Calculated properties

Crystal, Space group, System, Method, Remark, Result, observed
C15 NbCr2, Fd-3m, +1.5% biaxial strain in the (001) plane, DFT (LDA), -, lowest zone-centre optic mode frequency (negative when imaginary) 191.8 cm⁻¹, -
KHg2GaSe4, I-4, -, M08-HX, -, calculated band gap 2.98 eV, -
CaMnSi2O6, R-3, -, PET-OMat-S (machine-learned potential), -, bulk modulus K 80 GPa, "CaMnSi2O6 (C2/c): bulk modulus 97.3 GPa (single crystal, high-pressure single-crystal X-ray diffraction)"
La2Ni2Al, Immm, -, SevenNet-l3i5 (machine-learned potential), -, E_f -0.47 eV per atom, -
MgZnO2, P4/nmm, -, DFT-PBEsol, -, calculated lowest direct band-gap energy E_dir 2.970 eV, "MgZnO2 (alloy, P63mc): band gap 4.5 eV (film)"
SrRhSb, P63/mmc, -, DFT-r2SCAN, -, density 6.491 g/cm^3; mean NN distance 2.870 Å; a 4.455 Å; cell parameter along the c axis 9.296 Å; Rh-site bond length averaged over the 3 nearest neighbours 2.572 Å, -
In4GaP2As3, R3m, -, PET-OMat-S (machine-learned potential), -, mean atomic volume 27.2 Å^3/atom, -
YNaSSe, Cmmm, -, r²SCAN+D3(BJ), -, ε∞ (isotropic average) 5.615; long-wavelength refractive index n∞ averaged over polarisation directions 2.370, -
LaCoNiP2, I-4m2, +2% biaxial strain in the (001) plane, DFT-r2SCAN, -, a 3.883 Å; density 6.479 g/cm^3; mean NN distance 2.435 Å; shortest La–X distance (X in the first shell) 3.159 Å; first-shell La bond distance (max.) 3.331 Å, -
HfSiO4, P-421m, -, DFT-r2SCAN, -, calculated band gap 3.71 eV, HfSiO4 (amorphous): band gap 6.0 eV
NaIrF6, R-3, -, r²SCAN+rVV10, -, mean atomic volume 13.6 Å^3/atom, -
CaCu2GaSi, I4mm, -, DFT-PBEsol, -, E_f -0.38 eV per atom, -
Sr2OI2, Ibam, "+2% biaxial strain in (100), no Poisson relaxation", r²SCAN+D4, without LO-TO splitting, highest Γ-point phonon frequency 438 cm⁻¹, -
Mn2VAl3, P4/mmm, -, DFT-PBEsol, -, mean atomic volume 13.2 Å^3/atom, -
LaPt4Ag, P-6m2, -, DFT-PBEsol, -, E_f -0.61 eV per atom, -
SrMg2N2, P-3m1, -, DFT-HSE06, -, calculated band gap 2.92 eV, -
BaSr2ZrAl2O9, P-3m1, "+1% biaxial strain in (0001), no Poisson relaxation", DFT (LDA), -, calculated band gap 0.00 eV, -
Ir2Pt, Immm, -, DFT-PBEsol, without LO-TO splitting, highest Γ-point phonon frequency 169 cm⁻¹, -
Sr2RuH6, Fm-3m, -, DFT-r2SCAN, -, a 7.591 Å; density 4.287 g/cm^3; mean NN distance 1.933 Å; shortest Ru–X distance (X in the first shell) 1.716 Å; first-shell Ru bond distance (max.) 1.716 Å, "a = 7.6 Å (fluorite-type metal lattice, X-ray powder diffraction), density 4.25 g/cm³ (fluorite-type metal lattice)"
Al5Bi2AsSe3, Pmm2, -, DFT-r2SCAN, -, mean atomic volume 28.2 Å^3/atom, -
WRuCoNi, Pmmm, "biaxial ε∥ = +2%, (001) plane", WC, -, density of electronic states g(E) within roughly 0.2 eV on either side of the Fermi level 0.771 states/eV per atom; mean magnitude of the group velocity on the Fermi surface 2.654 10⁵ m/s; spin polarization P close to the Fermi level -31.59 %; highest spin moment of any atom 0.578 μ_B, -
CsLi2F3, I4/mmm, -, PET-MAD-S 1.6+D3(BJ) (machine-learned potential), -, E_f -3.08 eV per atom, -
SnSi4C, Imm2, pressure: 4 GPa, DFT-HSE06, -, density of electronic states g(E) within roughly 0.2 eV on either side of the Fermi level 0.058 states/eV per atom, -
Hg3STe2, Cmc21, -, Stillinger-Weber (force field), -, mean atomic volume 30.5 Å^3/atom, -